DFT results

La2O2BrI [P4mm]
functional: PET-OMat-S+D3(BJ) (machine-learned potential)
mean lattice thermal conductivity at 300 K: 4.002 W/(m K)
lattice thermal conductivity across the c axis at 300 K: 5.515 W/(m K)
lattice thermal conductivity along the c axis at 300 K: 0.977 W/(m K)
mean lattice thermal conductivity at 300 K with a single isotope of each element: 4.016 W/(m K)

Cd1 Ga4 P4 Se1 [R3m], -1% axial strain in the [0001] direction
functional: MACE-MPA-0 (machine-learned potential)
energy relative to the unstrained cell: 0.811 meV/atom
uniaxial stress, positive in tension: -1.153 GPa

Li2O [P42/mnm]
functional: LDA
volume: 9.3 Å³ per atom
expt.: Li2O (Fm-3m): volume 8.23 Å³/atom (diffraction)

Ca1 O2 [Cmcm], -1.5% isotropic strain within the (001) plane
functional: HSE06
calculated smallest direct gap: 5.161 eV
energy relative to the unstrained cell: 3.752 meV/atom
mean in-plane stress, positive in tension: -2.533 GPa

InAuSb2 [P3m1]
functional: LDA
formation energy: 0.11 eV per atom

C1 Ge4 Sn3 [P3m1]
functional: AM05
volume: 24.1 Å³ per atom

RbLaIn2Cl6 [R3], +0.8% biaxial strain in the (10-10) plane
functional: r2SCAN+rVV10+SOC
volume: 32.9 Å³ per atom

Pb2 S3 Sr1 [P-3m1]
functional: GGA-PBEsol
lowest optical phonon at the zone centre (negative if imaginary): 45.93 cm⁻¹

Pd1 Ta1 [P4/nmm]
functional: BLYP
lowest optical phonon at the zone centre (negative if imaginary): 108.7 cm⁻¹

N2 V1 Zr1 [P-6]
functional: PET-MAD-S 1.6 (machine-learned potential)
volume: 11.2 Å³ per atom

Na2MgSnSe4 [I-4]
functional: r²SCAN
mean electron effective mass: 0.31 electron masses

In1 Ni3 [P63/mmc], -2.4% axial strain in the [1-100] direction
functional: PET-OMat-S (machine-learned potential)
remark: without LO-TO splitting
highest zone-center phonon frequency: 265 cm⁻¹

Ga2Al2PSb3 [R3m]
functional: r²SCAN
volume: 27.0 Å³ per atom

F1 H1 La2 Se1 Te1 [Imm2]
functional: r2SCAN+rVV10
hole mass (harmonic mean over directions): 0.788 m_e
energy of mixing from La2TeSeH2 and La2TeSeF2 in the P-6m2 structure: 4.537 meV/atom

KAgZnSeS [P-1]
functional: r2SCAN+D3(BJ)
remark: doubtful: it includes the strain energy of another functional's geometry
formation energy: -0.85 eV per atom

Mo1 S4 V1 [P2/m]
functional: rVV10
lowest optical phonon at the zone centre (negative if imaginary): 57.12 cm⁻¹